optB88-vdW run on CsLuCdTe3 (space group Cmcm) finished: volume = 37.3 A^3/atom; vs observed: volume = 36.40 Å³/atom (293 K, diffraction)
SG4 run on Hf3Ti3CoSb2 (space group P-62m) finished: volume = 18.5 A^3/atom
HSE run on strontium aluminum niobate (Sr2AlNbO6) (space group Fm-3m) finished: volume = 11.7 A^3/atom
r²SCAN run on ordered Mg0.5Cd0.5GeO2 (space group Pmm2) finished: volume = 14.7 A^3/atom
PET-MAD-S 1.6+D3(BJ) (machine-learned potential) run on ordered Cd0.8Mg0.2S (space group I-4m2) finished: volume = 24.4 A^3/atom
GGA-PBEsol run on Ti2Fe (space group I4/mmm) finished: volume = 13.7 A^3/atom
GGA-PBEsol run on SrPb2SnTe3S (space group Pm), under uniaxial strain of -2% in the [100] direction finished: volume = 31.9 A^3/atom
vdW-DF2 run on cubic niobium nitride, at 1.5 GPa finished: volume = 11.5 A^3/atom; vs observed: NbN (Fm-3m) at ambient pressure: volume = 10.50 Å³/atom (diffraction)